Calculated properties

LDA run on Sn6PbSi3 (R3m, No. 160) finished: calculated bandgap = 0.00 eV
MACE-MPA-0 (machine-learned potential) run on ZrNi2Si2 (Fmmm) finished: volume per atom = 13.8 Å³ per atom [measured: ZrNi2Si2 (I4/mmm): volume 13.61 Å³/atom (diffraction)]
MACE-MPA-0 (machine-learned potential) run on LiScPb2O6 (R3, No. 146) finished: ΔEf = -1.81 eV/atom
PBEsol run on ordered In0.25Ga0.75As (Amm2, No. 38) (remark: doubtful: the gap is so narrow that the bands may be crossed or inverted) finished: calculated bandgap = 0.09 eV [measured: In0.25Ga0.75As (alloy, F-43m): band gap 1.18 eV (film, strained on GaAs, optical measurement)]
PET-OMAD-S (machine-learned potential) run on WMn2Si (Fm-3m) finished: incompressibility = 273 GPa
MACE-MPA-0 (machine-learned potential) run on Rb2KTcO4 (I-4, No. 82) finished: incompressibility = 26 GPa
HSE06 run on selenium dioxide (SeO2) (Fdd2, No. 43) finished: volume per atom = 14.3 Å³ per atom [measured: SeO2 (P42/mbc): volume 14.65 Å³/atom (173 K, diffraction)]
PET-OMat-S (machine-learned potential) run on ordered GaAs0.5Sb0.5 (Cm, No. 8), +3% [100] uniaxial strain, lateral dimensions fixed finished: energy difference ΔE with respect to the unstrained lattice = 7.515 meV/atom, axial stress under uniaxial loading (tensile positive) = 2.905 GPa